{"formula": "LuNbO4", "sg": "P4/nbm", "xc": "r²SCAN", "calculated smallest valence-to-conduction band gap at the same k-point [eV]": 4.009}
{"formula": "Be2Br6CsK", "sg": "Cm", "case": "biaxial ε∥ = +1.5%, (100) plane", "xc": "MN12-SX", "calculated smallest valence-to-conduction band gap at the same k-point [eV]": 4.838}
{"formula": "Cu2CdSiS4", "sg": "Pmn21", "case": "+1.5% uniaxial strain along [010]", "xc": "HSE06", "calculated smallest valence-to-conduction band gap at the same k-point [eV]": 2.355, "expt.": "unstrained Cu2CdSiS4 (Pmn21): band gap 2.52 eV (powder, UV/Vis/NIR diffuse reflectance)"}
{"formula": "AlOPSe3", "sg": "P1", "xc": "HSE06", "calculated smallest valence-to-conduction band gap at the same k-point [eV]": 3.128, "directionally averaged hole effective mass (harmonic mean) [m₀]": 1.146}